Simulation summary

HSE predicts that a Ga dopant on a Zn site (Ga_Zn) in Zn3N2 (Ia-3) (1 in every 24 substituted) has a calculated largest energy gap near the Fermi level of 0.676 eV and a calculated E_LUMO − E_HOMO of 0.000 eV. When Zn3N2 (Ia-3) is measured, the band gap is 0.99 eV (film, optical gaps extrapolated to remove the Moss-Burstein shift).

r²SCAN predicts that Zn substituting for Sn (site 1 of 2) in AuAg12Sn3 (Amm2) (1 in 6) has a density of states within about 0.4 eV of the Fermi energy of 0.286 states/eV per atom.

SevenNet-0 (machine-learned potential) predicts that TiNbGaC (P6_3mc) has a Voigt–Reuss–Hill shear modulus of 58.54 GPa, an E_VRH of 154.6 GPa, an elastic stiffness coefficient c11 of 220.8 GPa, an elastic stiffness coefficient c12 of 103.1 GPa, an elastic stiffness coefficient c13 of 108.0 GPa and an elastic stiffness coefficient c33 of 214.8 GPa.

DD-RSH-CAM gives MgO (Fm-3m) a calculated largest energy gap near the Fermi level of 8.597 eV and a calculated E_LUMO − E_HOMO of 8.597 eV. In experiments on MgO (Fm-3m), the band gap is 7.7 eV (direct, optical).

PET-OMat-S (machine-learned potential) gives a neutral Pt monovacancy (V_Pt) (4-fold site) in Ca2Pt3AgGe4 (P-4m2) (30-atom simulation cell, with respect to the elemental phases) a defect formation enthalpy ΔH_f of 1.6 eV.

PET-OMAD-S (machine-learned potential) gives the (110) surface of RhAuCuZn (F-43m) (4.3 Å film) a surface energy γ of 1.4 J m-2.

GGA-PBEsol predicts that a neutral Hf monovacancy (V_Hf) (site 3 of 3) in Hf6C5 (R-3m) (33-atom supercell, C-rich conditions) has a defect formation enthalpy ΔH_f of 3.8 eV.

vdW-DF predicts that the K2MnI5(100) surface (I4mm) (12.5 Å thick film) has a conduction band minimum below the vacuum level of 5.4 eV.

r²SCAN predicts that the In4PSb3(11-20) surface (R3m) (9.0 Å thick film) has an ionization energy of 4.9 eV.

HLE17 gives BaYCu2Ge2 (P-3m1) a density of states within about 0.4 eV of the Fermi energy of 0.465 states/eV per atom.

GGA-PBEsol gives AgCuIn2Se4 (I-42m) (remark: without LO-TO splitting) a top zone-centre optical mode of 209 1/cm.

r2SCAN+rVV10 gives neutral Ta on the Ni site (Ta_Ni) (12-fold site) in TaNi7As2 (I4/mmm) (50-atom simulation cell, with respect to the elemental phases) a defect formation enthalpy ΔH_f of 1.1 eV.